[DFT-PBEsol] HfVW2 (space group F-43m): calculated E_gap = 0.00 eV
[RS-DDH] LiO (space group P42/mnm), at 3 GPa: calculated E_gap = 7.74 eV [experimental value: LiO (P63/mmc) at ambient pressure: optical gap = 3.0 eV (powder, 295 K, UV/Vis diffuse reflectance)]
[DFT (r2SCAN)] iridium palladium oxide (IrPdO4) (space group Cmmm, orthorhombic), +0.75% (001) biaxial strain: DOS near E_F (about ±0.2 eV) = 0.322 states/eV per atom, near-E_F spin polarization = 1.46 %, maximum spin magnetic moment on a single atom = 0.505 μB, ΔE vs. the undeformed cell = 1.360 meV atom⁻¹, avg. in-plane stress (+ = tension) = 2.626 GPa
[evGW0@PBEsol] beta-Ga2O3 (space group C2/m): calculated E_gap = 4.37 eV [experimental value: band gap = 4.8 eV (β, 298 K)]